hybrid DFT (HSE06) gives InBiV₂O₈ in #82 a volume per atom of 11.8 A^3/atom.
mBEEF gives Pt10NiPd in P2/m a density of states N(E) averaged over approximately EF ± 0.4 eV of 1.004 states/eV per atom, a spin polarization around the Fermi energy of -3.54 % and a highest spin moment of any atom of 1.106 Bohr magnetons.
PET-OMat-S (machine-learned potential) predicts that Mn4Al in I4/m has a volume per atom of 11.3 A^3/atom.
MEAM (force field) gives A15 V₃Pd (+0.5% uniaxial strain along [111]) a strain energy of 0.194 meV per atom and an axial stress under uniaxial loading (tensile positive) of 0.871 GPa.
GAM predicts that Ag₂AlGaO₄ in #166 has an incompressibility of 126 GPa.
DFT-PBEsol gives LaAg₂Cd₂ in #139 a density of states N(E) averaged over approximately EF ± 0.2 eV of 0.701 states/eV per atom.
DFT-PBEsol gives KCuH₃ in #139 a formation energy from the elements of -0.05 eV/atom.
DFT (LDA) gives ZrSnSe₂Te₂ in #164 a density of states N(E) averaged over approximately EF ± 0.4 eV of 0.307 states/eV per atom.
r2SCAN+D4 predicts that ordered Mg₀.₂₅Zn₀.₇₅O in #26 (+1.5% shear strain between [010] and [001]) has a calculated Eg of 1.79 eV. When Mg0.25Zn0.75O (alloy, wurtzite, P63mc) is measured, the band gap is 3.8 eV (film, 300 K, optical absorption).
PET-OMat-S (machine-learned potential) gives Cs₂CdAsH in #11 a formation energy from the elements of -0.32 eV/atom.
DFT (r2SCAN) predicts that Rb3AlF6 in I4/mmm (remark: doubtful) has a hole effective mass (harmonic mean over directions) of 6.512 mₑ.
DFT (r2SCAN) predicts that Pd₅Zn in #123 has a theoretical density of 11.27 g/cm³, a nearest-neighbor distance averaged over all atoms of 2.683 Å, an a-axis length of 2.809 Å, a lattice parameter c of 11.15 Å and an average Zn-site bond length (12 nearest neighbors) of 2.672 Å.
DFT-PBEsol gives ScTi₂BiO₆ in #107 a volume per atom of 14.2 A^3/atom.
DFT-PBEsol gives Mg5Se4Te in I4/m (remark: doubtful) an electron effective mass of 0.27 mₑ.
MACE-MPA-0 (machine-learned potential) gives Au₅Ga₃ in #123 a formation energy from the elements of -0.12 eV/atom.
MACE-MPA-0+D3(BJ) (machine-learned potential) predicts that RbGaAsH in P63mc has a volume per atom of 22.8 A^3/atom.